orthorhombic CsGdTe3Zn (Cmcm, #63) by optB86b-vdW -> length of lattice vector a 4.407 Å, b lattice parameter 16.639 Å, length of lattice vector c 11.683 Å; vs lab value: a = 4.416, b = 16.715, c = 11.699 Å (153 K, diffraction, on the paper's own axes)
BiCuOSe (P4/nmm) by BLYP -> v_L 3.09 km/s, v_T 1.24 km/s, Θ_D 131 K; vs lab value: longitudinal speed of sound 3.29 km/s (polycrystal, 295 K, ultrasonic pulse-echo), transverse speed of sound 1900 m/s (298 K), Debye temperature 243 K (polycrystal, from elastic constants, from ultrasonic speeds of sound)